Q: What does PET-OMat-S (machine-learned potential) give for Mg3O5Zn2 (C2/m)?
A: The volume per atom is 10 Å³ per atom.

Q: What does vdW-DF3-opt1 give for V3Ag2 (I4/mmm)?
A: The volume per atom is 15 Å³ per atom.

Task: estimate the DFT-LDA result for Ag2ZnSnTe4 (I-4).
Answer: volume per atom 31 Å³ per atom

Task: estimate the DFT (PBEsol) result for MgYAl (P63/mmc).
Answer: volume per atom 23 Å³ per atom

Q: What does DFT (PBEsol) give for AgF4Mg (I4/mcm)?
A: The volume per atom is 12 Å³ per atom.

Q: What does DFT (r2SCAN) give for CdGeSe4Zn (I-4) (uniaxially strained by -2.4% along [100])?
A: The volume per atom is 26 Å³ per atom.

Q: What does PET-OMat-S (machine-learned potential) give for Zr4PdZn (P4/mmm)?
A: The volume per atom is 20 Å³ per atom.

As measured, WO3 (P21/c) has a volume of 13.22 Å³/atom (diffraction).
Q: What does PET-OMat-S (machine-learned potential) give for WO3 (P-421m) (remark: doubtful)?
A: The volume per atom is 14 Å³ per atom.